Simulation summary

tetragonal SnGeSe<sub>4</sub> (I-4, no. 82) by PET-OMAD-S (machine-learned potential) -> mean atomic volume 28 A^3/atom
KO (P63/mmc) by MACE-MPA-0 (machine-learned potential) -> mean atomic volume 19 A^3/atom [expt.: KO (Cmce): volume = 19.10 Å³/atom (diffraction)]
B3 AlAs by GFN1-xTB (tight binding) -> mean atomic volume 22 A^3/atom [expt.: volume = 22.67 Å³/atom (diffraction)]
tetragonal HfH<sub>2</sub>, +1.6% biaxial strain in the (001) plane by r²SCAN -> mean atomic volume 9 A^3/atom [expt.: unstrained HfH2 (I4/mmm): volume = 8.77 Å³/atom (diffraction)]
rhombohedral KYS<sub>2</sub> (R-3m, no. 166) by r²SCAN -> mean atomic volume 26 A^3/atom [expt.: volume = 25.54 Å³/atom (293 K, diffraction)]
Ga3PAs2 (I-4m2) by MACE-MPA-0 (machine-learned potential) -> mean atomic volume 23 A^3/atom
tetragonal Zn<sub>2</sub>SeTe (P-4m2, no. 115), -2.4% biaxial strain in the (001) plane by MACE-MPA-0 (machine-learned potential) -> mean atomic volume 26 A^3/atom
chalcopyrite AgInS2 (I-42d) by r²SCAN -> mean atomic volume 25 A^3/atom [expt.: volume = 24.16 Å³/atom (diffraction)]
tetragonal AlB<sub>2</sub>N<sub>2</sub>P (I-4m2, no. 119), +1.2% biaxial strain in the (001) plane by PBEsol -> mean atomic volume 9 A^3/atom
B4 MgSe by PBE -> mean atomic volume 27 A^3/atom
wurtzite CdS, at 4 GPa by PBE -> mean atomic volume 25 A^3/atom [expt.: CdS (P63mc) at ambient pressure: volume = 25.12 Å³/atom (diffraction)]
zincblende ZnS, -1.5% uniaxial strain along [111] by PBEsol -> mean atomic volume 19 A^3/atom [expt.: unstrained ZnS (F-43m): volume = 19.78 Å³/atom (diffraction)]
NaCl-type CaS, at 2 GPa by PBE+D3(BJ) -> mean atomic volume 22 A^3/atom [expt.: CaS (Fm-3m) at ambient pressure: volume = 23.03 Å³/atom (diffraction)]
tetragonal In<sub>2</sub>BP<sub>3</sub> (I-4m2, no. 119) by PBEsol -> mean atomic volume 20 A^3/atom
alpha-Na<sub>2</sub>MoO<sub>4</sub> by PET-OMAD-S (machine-learned potential) -> mean atomic volume 13 A^3/atom [expt.: volume = 13.50 Å³/atom (298 K, diffraction)]
trigonal PdAuSnSb (P3m1, no. 156) by PBE -> mean atomic volume 22 A^3/atom
hexagonal LaAl<sub>3</sub> (P6<sub>3</sub>/mmc, no. 194) by r²SCAN -> mean atomic volume 25 A^3/atom
InMgBi (P4/nmm) by MS2 -> mean atomic volume 28 A^3/atom
trigonal TaVC (P3m1, no. 156) by r²SCAN -> mean atomic volume 12 A^3/atom
Sc2BGe2 (I4/mmm) by PET-OMAD-S (machine-learned potential) -> mean atomic volume 18 A^3/atom
Cu3Au-type Pt<sub>3</sub>Cd by PET-OMat-S (machine-learned potential) -> mean atomic volume 16 A^3/atom
tetragonal RuIr (P4/mmm, no. 123) by PBE -> mean atomic volume 14 A^3/atom
2H-SiC by PET-MAD-S 1.6+D3(BJ) (machine-learned potential) -> mean atomic volume 10 A^3/atom [expt.: volume = 10.34 Å³/atom (diffraction)]
rocksalt SrS (Fm-3m, no. 225), -0.5% uniaxial strain along [001] by PBEsol -> mean atomic volume 26 A^3/atom [expt.: unstrained SrS (Fm-3m): volume = 27.27 Å³/atom (diffraction)]